Calculated properties

Pt2Ti2GeSi in #160, (11-20) plane strained biaxially by +2%; PBEsol; directional harmonic mean hole mass ⟨1/mh*⟩⁻¹ 0.661 m₀; strain energy Es 11.75 meV atom⁻¹; mean in-plane stress σ∥ (positive = tensile) 5.377 GPa
ZrHf2S4Se2, two-dimensional (2D) nanosheet, uniaxially strained by +0.8% along a shortest lattice vector; PET-OMat-S (machine-learned potential); strain energy Es 0.526 meV atom⁻¹; 2D uniaxial stress σ (positive in tension) 0.532 N/m
CoFeMn2 in #25; PET-OMat-S (machine-learned potential); lowest Γ-point phonon frequency excluding acoustic modes (imaginary reported as negative) 153.0 1/cm
germanium telluride in #194; PET-OMat-S (machine-learned potential); average volume per atom 33.9 Å^3/atom [observed: GeTe (Fm-3m): volume 27.27 Å³/atom (diffraction)]
Si4Ge3C in #215; revPBE; average volume per atom 18.9 Å^3/atom
ferric oxide in #167; PBEsol; formation energy from the elements -1.28 eV atom⁻¹ [observed: Fe2O3 (haematite, R-3c): formation enthalpy -824.2 kJ/mol, or -1.708 eV/atom (298.15 K)]
InGa4P5 in R3m; PBE0; calculated band gap 2.70 eV
wurtzite aluminum antimonide; PBEsol; average volume per atom 29.2 Å^3/atom [observed: AlSb (F-43m): volume 28.86 Å³/atom (diffraction)]
Al4AgAu in #66; PET-OMat-S (machine-learned potential) (remark: without LO-TO splitting); highest Γ-point phonon frequency 272 1/cm
TiNiLa2O6 in #123; PBE (remark: doubtful: it includes the strain energy of another functional's geometry); formation energy from the elements -2.77 eV atom⁻¹
Al3GaS6 in R3; LDA; calculated minimum direct band gap 2.110 eV
Sn2Cu2AuNi3 in #6, (001) plane strained biaxially by +1.2%; PET-OMat-S (machine-learned potential); average volume per atom 14.6 Å^3/atom
LiAuTe4 in #13; mBJ; effective mass of electrons 0.23 m₀
Sn8HgAu in #21, under uniaxial strain of +1.6% in the [100] direction; PBE; distance from Hg to its farthest first-shell neighbor 3.115 Å
Ni3CoGe2Si2 in #6, (010) plane strained biaxially by -0.8%; PET-OMat-S (machine-learned potential); strain energy Es 0.485 meV atom⁻¹; mean in-plane stress σ∥ (positive = tensile) -0.710 GPa
VGaRb4F12 in #164; PBE (remark: doubtful: it includes the strain energy of another functional's geometry); formation energy from the elements -2.78 eV atom⁻¹
Cu2Ru4Ta3Ti3 in #164; LDA (remark: doubtful: the average over energy may be far from the value at the Fermi level itself, and can even change the other way); density of electronic states g(E) within roughly 0.4 eV on either side of the Fermi level 0.622 states/eV per atom
CsNaGeF6 in #216; PET-MAD-S 1.6 (machine-learned potential); speed of sound (longitudinal, polycrystalline) 3.436 km/s; transverse acoustic velocity vT in polycrystalline form 1.718 km/s; elastic Debye temperature θD 223.4 K
Sn2Au3Pd3 in #166; PET-OMat-S (machine-learned potential); average volume per atom 18.1 Å^3/atom
CdSSe4 in #31, +1.6% [100] uniaxial strain, lateral dimensions fixed; HSE06@PBE; calculated minimum direct band gap 1.326 eV
PbRbI2Br in #123; r²SCAN (remark: doubtful: it includes the strain energy of another functional's geometry); relative energy vs. the Pmmm polymorph -10.71 meV atom⁻¹
VNiSbO6 in #9; SevenNet-l3i5 (machine-learned potential) (remark: not the ground state; without LO-TO splitting); highest Γ-point phonon frequency 882 1/cm
GaTlAs2 in #123; PBE (remark: doubtful: the k-mesh, or the interpolation on it, may be too coarse); density of electronic states g(E) within roughly 0.2 eV on either side of the Fermi level 0.512 states/eV per atom; average vF 7.064 10⁵ m/s
AlPdAg2 in #156, at p = 2.5 GPa; r²SCAN; average volume per atom 15.8 Å^3/atom